[r2SCAN+rVV10] rocksalt SrSe: incompressibility = 47 GPa; vs experiment: bulk modulus = 43 GPa (rock-salt)
[PBE0, Reuss's bound, as under hydrostatic pressure] BaMgF4 [Cmc21, #36]: incompressibility = 58 GPa; vs experiment: bulk modulus = 60.65 GPa (orthorhombic, 293 K, adiabatic, Hill average of single-crystal constants, ultrasonic pulse)
[PBE+D3] sillenite-type Bi12SiO20: incompressibility = 62 GPa; vs experiment: bulk modulus = 63 GPa (powder, synchrotron X-ray diffraction under pressure)
[LAK] chalcopyrite ZnSnAs2: incompressibility = 57 GPa
[DFT-LDA] dolomite CaMg(CO3)2: incompressibility = 108 GPa; vs experiment: bulk modulus = 94.9 GPa (dolomite, single crystal, 298 K, adiabatic)
[BLYP] AlB2-type TaB2: incompressibility = 278 GPa; vs experiment: bulk modulus = 336.3 GPa (AlB2-type hexagonal, powder, equation of state from high-pressure X-ray diffraction)
[r2SCAN+D4, Reuss's bound, as under hydrostatic pressure] PbBrF [P4/nmm]: incompressibility = 41 GPa
[PBEsol, Reuss's bound at 300 K, on the crystal relaxed again in that] Cs-I: incompressibility = 2 GPa; vs experiment: bulk modulus = 2 GPa (300 K)
[DFT-LDA] langasite-type Ca3Ga3TaSi2O14: incompressibility = 119 GPa
[PBEsol, Reuss's bound at 300 K, on the crystal relaxed again in that] cubic Lu2O3: incompressibility = 155 GPa; vs experiment: bulk modulus = 139 GPa (293 K)
[optB88-vdW] monazite LaPO4: incompressibility = 114 GPa; vs experiment: bulk modulus = 117 GPa (polycrystal)
[DFT-LDA] zincblende SiC: incompressibility = 230 GPa; vs experiment: bulk modulus = 224 GPa (β (cubic))